First-principles data

Compound & Space group & Case & Functional & Remark & Result & lab value \\
\hline
Sc$_{3}$C$_{2}$Cl & P-3m1 & - & SevenNet-0 (machine-learned potential) & - & shear modulus (Hill average) 65.58 GPa; Young's modulus (Hill average) 165.5 GPa; elastic constant C11 236.6 GPa; elastic constant C12 83.76 GPa; elastic constant C13 55.55 GPa; elastic constant C33 190.8 GPa & - \\
Al$_{5}$PAs$_{3}$Sb & R3m & - & SevenNet-l3i5 (machine-learned potential) & - & shear modulus (Hill average) 29.72 GPa; Young's modulus (Hill average) 76.86 GPa; elastic constant C11 105.8 GPa; elastic constant C12 40.74 GPa; elastic constant C13 38.09 GPa; elastic constant C33 111.8 GPa & - \\
NbSiC$_{2}$ & Pm & - & PET-MAD-S 1.6 (machine-learned potential) & - & shear modulus (Hill average) 94.50 GPa; Young's modulus (Hill average) 244.8 GPa; Poisson's ratio (Hill average) 0.295; longitudinal speed of sound in a polycrystal 8.143 km/s; transverse speed of sound in a polycrystal 4.388 km/s; elastic Debye temperature 632.4 K & - \\
GaBP$_{2}$ & R3m & - & SevenNet-0 (machine-learned potential) & - & shear modulus (Hill average) 38.17 GPa; Young's modulus (Hill average) 101.7 GPa; elastic constant C11 151.7 GPa; elastic constant C12 72.87 GPa; elastic constant C13 68.54 GPa; elastic constant C33 186.4 GPa & - \\
MgCdPCl & Pmm2 & - & PET-OMat-S (machine-learned potential) & - & shear modulus (Hill average) 13.21 GPa; Young's modulus (Hill average) 34.42 GPa; Poisson's ratio (Hill average) 0.303; longitudinal speed of sound in a polycrystal 3.894 km/s; transverse speed of sound in a polycrystal 2.072 km/s; elastic Debye temperature 228.6 K & - \\
ordered Si$_{0.5}$Ge$_{0.5}$ & P-3m1 & - & GFN1-xTB (tight binding) & - & shear modulus (Hill average) 37.22 GPa; Young's modulus (Hill average) 95.97 GPa; elastic constant C11 130.8 GPa; elastic constant C12 54.19 GPa; elastic constant C13 42.07 GPa & - \\
BN & F-43m & - & PBEsol+D3(BJ) & - & shear modulus (Hill average) 395.6 GPa; Young's modulus (Hill average) 888.3 GPa; elastic constant C11 803.1 GPa; elastic constant C12 187.0 GPa; elastic constant C44 467.8 GPa & shear modulus 410 GPa (zincblende, ceramic, resonance ultrasound spectroscopy with micromechanics correction), Young's modulus 890 GPa (cubic), C11 820 GPa (cubic, 298 K), C12 190 GPa (cubic (c-BN)), C44 480 GPa \\
ordered Sn$_{0.25}$Ge$_{0.75}$S & Cmmm & - & PET-OMat-S (machine-learned potential) & - & shear modulus (Hill average) 32.96 GPa; Young's modulus (Hill average) 84.83 GPa; Poisson's ratio (Hill average) 0.287; longitudinal speed of sound in a polycrystal 4.940 km/s; transverse speed of sound in a polycrystal 2.700 km/s; elastic Debye temperature 323.2 K & - \\
Sc$_{2}$AlN$_{3}$ & C2/m & - & PET-OMat-S (machine-learned potential) & - & shear modulus (Hill average) 139.8 GPa; Young's modulus (Hill average) 342.3 GPa; Poisson's ratio (Hill average) 0.224; longitudinal speed of sound in a polycrystal 9.711 km/s; transverse speed of sound in a polycrystal 5.791 km/s; elastic Debye temperature 870.2 K & - \\
ordered MnSe$_{0.5}$Te$_{0.5}$ & C222 & - & MACE-MPA-0+D3(BJ) (machine-learned potential) & doubtful & shear modulus (Hill average) 12.80 GPa; Young's modulus (Hill average) 34.68 GPa; Poisson's ratio (Hill average) 0.355; longitudinal speed of sound in a polycrystal 3.489 km/s; transverse speed of sound in a polycrystal 1.655 km/s; elastic Debye temperature 182.3 K & - \\
Sn$_{2}$Pb$_{3}$CGe$_{4}$ & Imm2 & - & PET-OMAD-S (machine-learned potential) & - & shear modulus (Hill average) 21.32 GPa; Young's modulus (Hill average) 56.03 GPa; Poisson's ratio (Hill average) 0.314; longitudinal speed of sound in a polycrystal 3.341 km/s; transverse speed of sound in a polycrystal 1.739 km/s; elastic Debye temperature 192.2 K & - \\
NiPd & P4/nmm & - & PET-OMat-S (machine-learned potential) & - & shear modulus (Hill average) 64.44 GPa; Young's modulus (Hill average) 172.6 GPa; elastic constant C11 265.2 GPa; elastic constant C12 117.5 GPa; elastic constant C13 159.7 GPa; elastic constant C33 207.1 GPa & - \\
silicon-III & - & - & GGA-PBEsol & doubtful & shear modulus (Hill average) 66.51 GPa; Young's modulus (Hill average) 160.9 GPa; Poisson's ratio (Hill average) 0.209; Vickers hardness (empirical estimate) 10.04 GPa; longitudinal speed of sound in a polycrystal 8.360 km/s; transverse speed of sound in a polycrystal 5.068 km/s & Si (Fd-3m): shear modulus 64.1 GPa, Vickers hardness 11.7 GPa (175 g load), longitudinal speed of sound 9.05 km/s; Si (cubic, Fd-3m): Poisson's ratio 0.28, transverse speed of sound 5.344 km/s (0 K); Si (phase not stated): Young's modulus 165 GPa (melt-infiltrated phase in SiC/SiC composite matrix, nanoindentation) \\
Li$_{4}$AgI$_{5}$ & I4/mmm & - & PET-MAD-S 1.6 (machine-learned potential) & - & shear modulus (Hill average) 15.12 GPa; Young's modulus (Hill average) 37.78 GPa; elastic constant C11 45.82 GPa; elastic constant C12 13.91 GPa; elastic constant C13 15.80 GPa; elastic constant C33 43.36 GPa & - \\
palladium & - & - & SevenNet-0 (machine-learned potential) & - & shear modulus (Hill average) 44.51 GPa; Young's modulus (Hill average) 122.5 GPa; elastic constant C11 192.3 GPa; elastic constant C12 150.1 GPa; elastic constant C44 72.93 GPa; Poisson's ratio (Hill average) 0.376 & shear modulus 43.44 GPa (fcc (A1)), Young's modulus 113 GPa (polycrystal, 291 K, cast, static or longitudinal vibrations), C11 227 GPa (fcc, 300 K), C12 177.1 GPa (single crystal, 293 K, ultrasonic), C44 71.73 GPa (single crystal, 300 K), Poisson's ratio 0.39 (fcc, 298 K, annealed) \\
Al$_{3}$PAs$_{2}$ & P3m1 & - & PET-MAD-S 1.6 (machine-learned potential) & - & shear modulus (Hill average) 42.04 GPa; Young's modulus (Hill average) 105.4 GPa; elastic constant C11 135.8 GPa; elastic constant C12 43.41 GPa; elastic constant C13 34.63 GPa; elastic constant C33 145.5 GPa & - \\
FeGeSi & Cmmm & - & PET-OMat-S (machine-learned potential) & - & shear modulus (Hill average) 80.40 GPa; Young's modulus (Hill average) 202.5 GPa & - \\
α-MgCl2 & R-3m & - & optB88-vdW & - & shear modulus (Hill average) 12.77 GPa; Young's modulus (Hill average) 32.50 GPa; elastic constant C11 68.69 GPa; elastic constant C12 16.94 GPa; elastic constant C13 9.20 GPa & - \\
half-Heusler ScAuSn & F-43m & - & GGA-PBEsol & - & shear modulus (Hill average) 45.42 GPa; Young's modulus (Hill average) 118.2 GPa; elastic constant C11 144.8 GPa; elastic constant C12 75.90 GPa; elastic constant C44 54.63 GPa & - \\
WRe$_{3}$S$_{4}$Te$_{4}$ & R3m & - & PET-MAD-S 1.6 (machine-learned potential) & - & shear modulus (Hill average) 35.18 GPa; Young's modulus (Hill average) 91.09 GPa; elastic constant C11 130.3 GPa; elastic constant C12 53.95 GPa; elastic constant C13 43.75 GPa; elastic constant C33 122.6 GPa & - \\
HfAl & P4/mmm & - & PET-OMat-S (machine-learned potential) & - & shear modulus (Hill average) 52.44 GPa; Young's modulus (Hill average) 134.8 GPa; elastic constant C11 178.0 GPa; elastic constant C12 62.99 GPa; elastic constant C13 74.04 GPa; elastic constant C33 163.2 GPa & - \\
CdHgZnTe3 & P3m1 & - & Stillinger-Weber (force field) & - & shear modulus (Hill average) 17.92 GPa; Young's modulus (Hill average) 47.63 GPa; elastic constant C11 76.83 GPa; elastic constant C12 35.69 GPa; elastic constant C13 30.87 GPa; elastic constant C33 70.67 GPa & - \\
PdNi$_{3}$GeSi$_{3}$ & Pm & - & MACE-MPA-0 (machine-learned potential) & - & shear modulus (Hill average) 64.97 GPa; Young's modulus (Hill average) 170.2 GPa & - \\
InGaBN$_{3}$ & Cm & - & PET-OMAD-S+D3(BJ) (machine-learned potential) & - & shear modulus (Hill average) 62.23 GPa; Young's modulus (Hill average) 169.3 GPa; Poisson's ratio (Hill average) 0.360; longitudinal speed of sound in a polycrystal 6.652 km/s; transverse speed of sound in a polycrystal 3.109 km/s; elastic Debye temperature 480.4 K & - \\
zinc-blende magnesium selenide & - & - & GGA-PBE & - & shear modulus (Hill average) 16.23 GPa; Young's modulus (Hill average) 43.48 GPa; elastic constant C11 57.57 GPa; elastic constant C12 39.01 GPa; elastic constant C44 23.59 GPa & - \\
Zr$_{2}$HfN$_{3}$ & P-3m1 & on the lattice of Zr2TiN3 & MACE-MPA-0 (machine-learned potential) & - & shear modulus (Hill average) 156.2 GPa; Young's modulus (Hill average) 410.1 GPa; elastic constant C11 561.6 GPa; elastic constant C12 245.6 GPa; elastic constant C13 288.7 GPa; elastic constant C33 514.3 GPa & - \\
ZrNbSi$_{4}$ & Amm2 & - & SevenNet-0 (machine-learned potential) & - & shear modulus (Hill average) 52.83 GPa; Young's modulus (Hill average) 141.5 GPa & - \\
Sc4HfGeSi2O14 & Cm & - & MACE-MPA-0 (machine-learned potential) & - & shear modulus (Hill average) 46.91 GPa; Young's modulus (Hill average) 125.1 GPa; Poisson's ratio (Hill average) 0.334; longitudinal speed of sound in a polycrystal 6.707 km/s; transverse speed of sound in a polycrystal 3.350 km/s; elastic Debye temperature 477.9 K & - \\
Hg$_{2}$ZnSTe$_{2}$ & P3m1 & on the lattice of Cd2ZnSTe2 & GGA-PBE & - & shear modulus (Hill average) 10.85 GPa; Young's modulus (Hill average) 29.95 GPa; elastic constant C11 53.01 GPa; elastic constant C12 35.52 GPa; elastic constant C13 30.62 GPa; elastic constant C33 80.48 GPa & - \\
IrCuAl$_{2}$ & P4/mmm & - & PET-OMat-S (machine-learned potential) & - & shear modulus (Hill average) 63.68 GPa; Young's modulus (Hill average) 168.6 GPa; elastic constant C11 236.6 GPa; elastic constant C12 109.7 GPa; elastic constant C13 143.3 GPa; elastic constant C33 173.9 GPa & - \\
BaTi$_{2}$SnO$_{6}$ & Fm-3m & - & GGA-PBEsol & - & shear modulus (Hill average) 105.0 GPa; Young's modulus (Hill average) 264.8 GPa; elastic constant C11 314.9 GPa; elastic constant C12 120.0 GPa; elastic constant C44 110.3 GPa & - \\
Li2Mg3As2Te & P4/mmm & - & PET-OMAD-S (machine-learned potential) & - & shear modulus (Hill average) 22.99 GPa; Young's modulus (Hill average) 59.41 GPa; elastic constant C11 90.14 GPa; elastic constant C12 46.04 GPa; elastic constant C13 25.98 GPa; elastic constant C33 64.95 GPa & - \\